Simulation summary

PdRuTi$_{4}$ (P4/mmm), (001)-plane biaxial strain: -1% by hybrid DFT (HSE06) => cell volume per atom 15.3 A^3/atom
Cl$_{4}$MgZn (I$\bar{4}$) by PET-MAD-S 1.6 (machine-learned potential) => cell volume per atom 27.7 A^3/atom
AlN$_{4}$Sc$_{3}$ (I4/mmm), P = 10 GPa by hybrid DFT (HSE06) => cell volume per atom 10.3 A^3/atom
Li2O (Fm-3m), +3% uniaxial strain along [001] by DFT-PBEsol => cell volume per atom 8.2 A^3/atom [experiment: unstrained Li2O (Fm-3m): volume 8.19 Å³/atom (diffraction)]
GaMgP (P4/nmm) by MS-B86bl => cell volume per atom 19.6 A^3/atom
MgO$_{4}$Zn$_{3}$ (P3m1), [0001] axis strained uniaxially by +0.75% by CHGNet 0.3.0 (machine-learned potential) => cell volume per atom 12.4 A^3/atom
W4Nb7Mo (I4/mmm) by DFT-PBEsol => cell volume per atom 16.6 A^3/atom
Au$_{2}$Ge$_{2}$YZr (P3m1) by AM05 => cell volume per atom 19.2 A^3/atom
O$_{5}$PTa (P4/nmm) by DFT (r2SCAN) => cell volume per atom 11.9 A^3/atom [experiment: O5PTa (P21/c): volume 14.08 Å³/atom (diffraction)]
O$_{6}$OsRuSr (P312) by DFT (LDA) => cell volume per atom 13.1 A^3/atom
CaGa$_{2}$Zn (R$\bar{3}$m) by DFT (LDA) => cell volume per atom 19.3 A^3/atom
GaNaO$_{2}$ (R3m) by DFT-PBEsol => cell volume per atom 10.5 A^3/atom [experiment: GaNaO2 (Pna21): volume 13.12 Å³/atom (diffraction)]
HfIn (P4/nmm) by DFT-PBEsol => cell volume per atom 22.0 A^3/atom
In$_{2}$MoO$_{8}$Se (Cmmm) by hybrid DFT (HSE06) => cell volume per atom 11.9 A^3/atom
AuCaZn$_{2}$ (R3m) by r²SCAN+SOC => cell volume per atom 21.2 A^3/atom
AgCu$_{8}$ (I4/mmm) by DFT (r2SCAN) => cell volume per atom 12.1 A^3/atom
CGaW$_{2}$ (P6$_{3}$/mmc), P = 3 GPa by MACE-MPA-0 (machine-learned potential) => cell volume per atom 12.9 A^3/atom
AsRhTi (P$\bar{6}$2m) by DFT (r2SCAN) => cell volume per atom 15.0 A^3/atom [experiment: AsRhTi (Pnma): volume 14.88 Å³/atom (diffraction)]
C$_{5}$Si$_{2}$TiW$_{2}$ (R3m) by DFT (r2SCAN) => cell volume per atom 11.9 A^3/atom
magnetite (Fe3O4) (Fd-3m), at 20 GPa by r²SCAN+rVV10 => cell volume per atom 9.9 A^3/atom [experiment: Fe3O4 (Fd-3m) at ambient pressure: volume 10.57 Å³/atom (293 K, diffraction)]
Cd$_{4}$SSe$_{3}$ (Pm), (001)-plane biaxial strain: +1.6% by revTPSS => cell volume per atom 28.6 A^3/atom
AlLaSn (P$\bar{6}$m2) by DFT-PBEsol => cell volume per atom 25.7 A^3/atom
BaMg$_{2}$P$_{2}$ (I4/mmm) by DFT (r2SCAN) => cell volume per atom 24.0 A^3/atom
BaC$_{2}$O$_{6}$Sr (P2$_{1}$/m) by DFT-PBEsol => cell volume per atom 14.3 A^3/atom
SrNi2Si2N (I4/mmm), +3% uniaxial strain along [100] by DFT (LDA) => cell volume per atom 14.1 A^3/atom
CoPdPt2Ni4Ge2Si2 (I4mm) by r²SCAN+rVV10 => cell volume per atom 12.6 A^3/atom
Mg$_{2}$Na$_{2}$PSb (P4mm), 1/1 superlattice by PET-OMat-S (machine-learned potential) => cell volume per atom 24.7 A^3/atom
Al$_{3}$GaSe$_{6}$ (Cm) by DFT (r2SCAN) => cell volume per atom 27.9 A^3/atom
I$_{2}$SSr$_{2}$ (R$\bar{3}$m) by optB86b-vdW => cell volume per atom 36.5 A^3/atom
CdMn$_{2}$O$_{6}$Ti (R3) by MACE-MPA-0 (machine-learned potential) => cell volume per atom 11.4 A^3/atom
Hf$_{2}$N$_{2}$S (P$\bar{3}$m1), P = 8 GPa by MS2 => cell volume per atom 13.4 A^3/atom
ReMo2S5Te (Cm) by rev-vdW-DF2 => cell volume per atom 19.3 A^3/atom